Computed values

formula & symmetry & case & measured & method & theoretical smallest direct gap [eV] \\
\hline
Sr2HfSnO6 & C2/m & +2% biaxial strain in the (001) plane & - & AM05 & 3.922 \\
GeSi$_{3}$O$_{8}$ & #12 & - & - & r²SCAN & 4.901 \\
SnGeTi2O8 & Pmmm & -0.8% uniaxial strain along [001] & - & MS2 & 1.766 \\
CdZn$_{3}$Se$_{2}$Te$_{2}$ & #6 & - & - & GW (G₀W₀@PBE) & 1.296 \\
Mo2SSe2Te & P3m1 & -0.8% biaxial strain in the (0001) plane & - & PBE+D3(BJ) & 0.934 \\
LuAgZnP$_{2}$ & #156 & -1% uniaxial strain along [0001] & - & HSE06@PBE & 1.599 \\
SrTaSbO$_{6}$ & #216 & - & - & HSE03 & 4.400 \\
Al$_{12}$Sb$_{3}$PAs$_{8}$ & #8 & +0.5% biaxial strain in the (001) plane & - & PBE0@PBE & 2.760 \\
wurtzite GaN & P63mc & at 7.5 GPa & GaN (P63mc) at ambient pressure: band gap = 3.39 eV (300 K) & PBE0@PBE & 3.907 \\
Sr$_{2}$ZrTiO$_{6}$ & #87 & -2.25% uniaxial strain along [110], other dimensions held & - & HSE06 & 4.250 \\
Ga$_{6}$AsN$_{5}$ & #157 & - & - & HSE06@PBE & 2.049 \\
Ge$_{2}$PtS$_{3}$Se$_{3}$ & - & two-dimensional structure, +2% biaxial strain in its plane & - & r²SCAN & 0.959 \\
hexagonal delafossite copper scandium oxide & - & - & CuScO2 (3-layer polytype, R-3m): optical gap = 3.88 eV (powder, UV-vis absorption spectra) & HSE03 & 3.597 \\
NaLiV2O6 & C2/c & +2% biaxial strain in the (001) plane, other dimensions held & - & GGA-PBE & 3.169 \\
Y$_{2}$Ti$_{2}$O$_{5}$S$_{2}$ (YTOS) & #139 & at 8 GPa & Y2Ti2O5S2 (I4/mmm) at ambient pressure: band gap = 1.9 eV & HSEsol & 1.755 \\
CuPt-ordered InGaP$_{2}$ & - & - & band gap = 1.85 eV (CuPt-ordered, 298 K, ordered alloy, smallest gap observed) & HSE06 & 1.363 \\
WO$_{3}$ (tungsten trioxide) & #113 & - & WO3 (P21/c): smallest direct gap = 3.5 eV (direct optical gap, photoelectrochemical) & GGA-PBEsol & 1.126 \\
LaYAl2O6 & P4/mmm & at 4.5 GPa & - & optB88-vdW & 3.620 \\
K2AuAs & Cmcm & -1% biaxial strain in the (001) plane & - & HSE06@PBE & 1.555 \\
Al$_{3}$P$_{2}$As & #156 & +4.5% shear strain between [1-100] and [11-20] & - & PBE0 & 3.849 \\
B1 lithium fluoride & - & - & band gap = 13.7 eV (rock salt, mostly low-temperature values) & rSCAN & 10.39 \\
MgZn$_{5}$O$_{6}$ & #156 & +3% biaxial strain in the (10-10) plane, other dimensions held & - & GGA-PBE & 1.067 \\
KPb$_{2}$PF$_{2}$ & #187 & at 2 GPa & - & GGA-PBEsol & 1.040 \\
HfZrO4 & Pban & - & - & WC & 4.228 \\